As2 Lu1 P1 Zn3 in P6̄m2, +0.5% uniaxial strain along [0001] | PET-OMAD-S (machine-learned potential) | atomic volume 24.6 A^3/atom
Al1 Bi2 O6 Sc1 in P4/mmm | MACE-MPA-0 (machine-learned potential) | atomic volume 12.4 A^3/atom
Cs1 Mn2 P2 in I4/mmm, spins alternating (100) planes | r2SCAN meta-GGA | density of states within about 0.4 eV of the Fermi energy 0.549 states/eV per atom | largest local spin magnetic moment μ_spin 2.860 μB; vs experimental value: Cs1 Mn2 P2 (I4/mmm): ordered moment 2.94 μB (for Mn, at 3.5 K, by neutron diffraction, on a powder)
Au2 Zr1 in I4/mmm | DFT (PBE) | density of states within about 0.2 eV of the Fermi energy 0.586 states/eV per atom | mean magnitude of the group velocity on the Fermi surface 2.453 10⁵ m/s
Al2 Mg1 O6 Ti1 in P4/mmm | SCAN | calculated direct gap Eg,dir 1.082 eV
ordered AlP₀.₅As₀.₅ in R3m | DFT (PBEsol) | electron band mass 0.31 m_e
2H-WS₂ | GFN1-xTB (tight binding) (remark: doubtful: it relaxed to a cell whose proportions differ from the given one's by over 8%) | wavenumber of the lowest-lying optical phonon at the Brillouin zone centre (negative if imaginary) 23.57 cm^-1
Cd3 Ge1 In2 O8 in Cm, -3% uniaxial strain along [100] | DFT (PBE) | calculated direct gap Eg,dir 0.691 eV
ordered Sn₀.₅Ge₀.₅N in Ima2, +0.5% biaxial strain in the (001) plane | DFT (PBE) | atomic volume 14.5 A^3/atom
ordered MoS₁.₅Se₀.₅, two-dimensional structure, +0.5% biaxial strain in its plane | HSE06 hybrid DFT (remark: doubtful) | conduction band minimum below the vacuum level 4.33 eV
Mo1 O8 Ti2 Zr1 in C222 | DFT (PBE) | magnetization M 0.16 Bohr magnetons per atom
Co2 Fe1 Ni1 in P6̄m2 | DFT (PBEsol) | atomic volume 10.6 A^3/atom